DFT results

Within HSE06, the lanthanum magnesium cobalt oxide La<sub>2</sub>MgCoO<sub>6</sub> [R-3] is found to have a theoretical bandgap of 2.9 eV.

ordered CuAlSe<sub>1.5</sub>S<sub>0.5</sub> [C2] was studied in HSE06, where its theoretical bandgap equals 2.5 eV.

Within HSE06, ZnLuRbTe<sub>2</sub>S [Cmcm] is found to have a theoretical bandgap of 2.0 eV.

Within HSE06, PdTeS [P3m1] is found to have a theoretical bandgap of 0.0 eV.

Y4COS2 [P2/m] was studied in HSE06, where its theoretical bandgap equals 0.0 eV.

TaBi<sub>4</sub>O<sub>8</sub>Cl [P4/mmm] was studied in r²SCAN, where its theoretical bandgap equals 1.8 eV.

Within HSE06, C<sub>9</sub>H<sub>6</sub>N<sub>2</sub>S [P-1] is found to have a theoretical bandgap of 2.6 eV.

the aluminum tungsten oxide AlWO<sub>4</sub> [Cmmm] was studied in HSE06, where its theoretical bandgap equals 1.8 eV.

Rb3CeAc2Te6 [C2/m] was studied in HSE06, where its theoretical bandgap equals 2.4 eV.

double perovskite DyBa<sub>2</sub>SbO<sub>6</sub> was studied in GW (G0W0 from r2SCAN) (remark: 4f levels left out), where its theoretical bandgap equals 6.3 eV. When it is measured, the band gap is 4.52 eV (UV-Vis reflectance).

the rubidium copper hydride RbCu<sub>2</sub>H<sub>3</sub> [Cmcm] was studied in HSE06, where its theoretical bandgap equals 2.7 eV.

C<sub>10</sub>H<sub>10</sub>BrNO<sub>3</sub>S [P-1] was studied in HSE06, where its theoretical bandgap equals 3.3 eV.

Within r²SCAN, Ti<sub>6</sub>Rh<sub>7</sub>Ga<sub>16</sub> intermetallic [Fm-3m] is found to have a theoretical bandgap of 0.0 eV.

the cesium mercury chloride CsHgCl<sub>3</sub> [P3<sub>2</sub>] was studied in HSE06, where its theoretical bandgap equals 2.2 eV.

Fe<sub>7</sub>Si<sub>4</sub>O<sub>16</sub> [P2<sub>1</sub>/c] was studied in HSE06, where its theoretical bandgap equals 1.8 eV.

Within HSE06, C<sub>13</sub>H<sub>9</sub>CoN<sub>5</sub>O<sub>5</sub> [C2/c] is found to have a theoretical bandgap of 3.9 eV.

Within HSE06, Y<sub>3</sub>Rb<sub>4</sub>SbS<sub>8</sub> [R-3m] is found to have a theoretical bandgap of 2.6 eV.

Within HSE06, the gold niobium selenide Au<sub>3</sub>NbSe<sub>4</sub> [P-43m] is found to have a theoretical bandgap of 1.3 eV.

the bismuth titanium oxide Bi<sub>2</sub>TiO<sub>5</sub> [Cmc2<sub>1</sub>] was studied in GW (G0W0 from r2SCAN), where its theoretical bandgap equals 4.3 eV.

YAlS3 [Ama2] was studied in HSE06, where its theoretical bandgap equals 3.3 eV.

C<sub>10</sub>H<sub>4</sub>Cl<sub>2</sub>N<sub>4</sub>S<sub>4</sub> [P2<sub>1</sub>/c] was studied in r2SCAN+rVV10, where its theoretical bandgap equals 1.4 eV.

AgSnBi intermetallic [R-3m] was studied in r2SCAN+rVV10, where its theoretical bandgap equals 0.0 eV.

Within HSE06, SrLa2Te4 [Cmcm] is found to have a theoretical bandgap of 1.3 eV.

the lanthanum platinum silicide LaPt<sub>2</sub>Si<sub>3</sub> [I4/mmm] was studied in r²SCAN, where its theoretical bandgap equals 0.0 eV.